DFT (r2SCAN) gives hexagonal NbB$_{2}$ ((11$\bar{2}$0) biaxial strain, ε = +1%) a DOS within ~0.2 eV of E$_{F}$ of 0.345 states/eV per atom, a Fermi-surface average of v$_{F}$ of 8.256 10⁵ m/s, a Drude ħω_p (rms average over x, y and z) of 8.566 eV, a bulk resistivity × MFP, directional mean of 6.085 10⁻¹⁶ Ω m², an E(ε) − E(0) of 3.585 meV per atom and an average in-plane stress (tensile positive) of 6.155 GPa. DFT (PBE) gives cubic SrF$_{2}$ ((001) biaxial strain, ε = -1.2%) a calculated electronic band gap of 6.73 eV. DFT (r2SCAN) predicts that CaF$_{2}$ (Fm$\bar{3}$m, cubic) has an average volume per atom of 13.5 A^3/atom. When it is measured, the volume is 13.59 Å³/atom (diffraction). PET-MAD-S 1.6 (machine-learned potential) gives L12 ScAl3 (Pm-3m) (remark: without LO-TO splitting) a highest-frequency Γ mode without LO–TO splitting of 336 cm⁻¹. DFT (r2SCAN) gives CsCl-type AlRh (at a pressure of 3 GPa) an average volume per atom of 13.0 A^3/atom. GLLB-SC predicts that AgCs$_{2}$SbCl$_{6}$ double perovskite ((111) biaxial strain, ε = +2.4%) has a conduction-band effective mass of 0.36 m_e. PBE+D3(BJ) predicts that 2H-SnS$_{2}$ ((0001) biaxial strain, ε = +1%) has a G$_{H}$ of 22.73 GPa, a Young's modulus (Voigt–Reuss–Hill average) of 55.82 GPa, an elastic stiffness c11 of 118.2 GPa, an elastic stiffness c12 of 30.23 GPa and an elastic stiffness c13 of 14.08 GPa. DFT (LDA) predicts that PbF$_{2}$ (Fm$\bar{3}$m, cubic) (at a pressure of 20 GPa) has an average volume per atom of 13.9 A^3/atom. As measured, PbF2 (Fm-3m) at ambient pressure has a volume of 17.46 Å³/atom (diffraction). DFT (PBEsol) predicts that magnesite (MgCO$_{3}$) ((10$\bar{1}$0) biaxial strain, ε = +0.8%) has a length of lattice vector c of 15.00 angstrom, a density ρ of 2.982 g/cm^3, a nearest-neighbor distance averaged over all atoms of 1.455 angstrom, a shortest C–X distance (X in the first shell) of 1.293 angstrom, a maximum first-shell C–neighbour separation r$_{max}$ of 1.294 angstrom and a strain perpendicular to the (10$\bar{1}$0) plane of -0.458 %. In experiments on unstrained MgCO3 (magnesite, R-3c), a = 4.632, c = 15.01 Å and the density is 3.037 g/cm³. DFT (r2SCAN) predicts that CuYO$_{2}$ (R$\bar{3}$m, rhombohedral) (lattice fixed to that of LaCuO$_{2}$) has a calculated electronic band gap of 2.65 eV. Experimentally, unstrained CuYO2 (phase not stated) has an optical gap of 3.5 eV. PBE0 gives Be$_{2}$MgN$_{2}$ (P$\bar{3}$m1, trigonal) (+0.5% [0001] uniaxial strain) a calculated electronic band gap of 6.08 eV. DFT (r2SCAN) gives L12 Cu$_{3}$Pd (Pm$\bar{3}$m, cubic) (remark: without LO-TO splitting) a highest-frequency Γ mode without LO–TO splitting of 243 cm⁻¹. DFT (PBEsol) predicts that CaSe (Fm$\bar{3}$m, cubic) (lattice fixed to that of PbSe) (remark: without LO-TO splitting) has a highest-frequency Γ mode without LO–TO splitting of 137 cm⁻¹. Experiment gives unstrained CaSe (Fm-3m) a highest zone-centre phonon of 168 cm⁻¹ (single crystal, infrared reflection). DFT (PBEsol) predicts that GaAlN$_{2}$ (P$\bar{4}$m2, tetragonal) has a density ρ of 4.743 g/cm^3, a nearest-neighbor distance averaged over all atoms of 1.914 angstrom, a unit cell dimension a of 3.141 angstrom, a length of lattice vector c of 8.851 angstrom and a ⟨d⟩ from the Al site to its 4 NNs of 1.899 angstrom. DFT (PBE) gives KRbF$_{2}$ (P4/mmm, tetragonal) a conduction-band effective mass of 0.52 m_e. DFT (PBEsol) gives KZnSb (P-6m2) (remark: without LO-TO splitting) a highest-frequency Γ mode without LO–TO splitting of 211 cm⁻¹. DFT (PBEsol) predicts that RuO2 (P42/mnm) (+2.25% uniaxial strain along [110]) has an average volume per atom of 10.4 A^3/atom. Measurements on unstrained RuO2 (P42/mnm) find a volume of 10.45 Å³/atom (diffraction). DFT (PBE) predicts that hcp Y (remark: without LO-TO splitting) has a highest-frequency Γ mode without LO–TO splitting of 152 cm⁻¹. DFT (PBE) gives hexagonal close-packed Re a DOS within ~0.2 eV of E$_{F}$ of 0.857 states/eV per atom and a Fermi-surface average of v$_{F}$ of 5.581 10⁵ m/s. DFT (LDA) gives Ca$_{3}$SbCl$_{3}$ (Pm$\bar{3}$m, cubic) a bulk modulus B of 39 GPa. MACE-MPA-0 (machine-learned potential) gives zinc-blende CdSe (F-43m) (-0.8% biaxial strain in the (001) plane) an average volume per atom of 30.2 A^3/atom. Experiment gives unstrained CdSe (P63mc) a volume of 28.05 Å³/atom (diffraction). PET-MAD-S 1.6 (machine-learned potential) gives NbTa$_{2}$CN$_{2}$ (P$\bar{6}$m2, hexagonal) an elastic stiffness c44 of 150.1 GPa, a Hill-averaged Poisson ratio of 0.229, a longitudinal wave velocity of the polycrystalline aggregate of 6.446 km s⁻¹, a polycrystalline transverse sound velocity of 3.824 km s⁻¹ and a Debye temperature Θ$_{D}$ from the average sound velocity of 565.8 K. HSE06@PBE predicts that RbSe$_{3}$Cl (R3m, rhombohedral) has a calculated direct band gap of 2.096 eV. DFT (PBEsol) gives AlBPSb (P3m1, trigonal) an average volume per atom of 19.3 A^3/atom.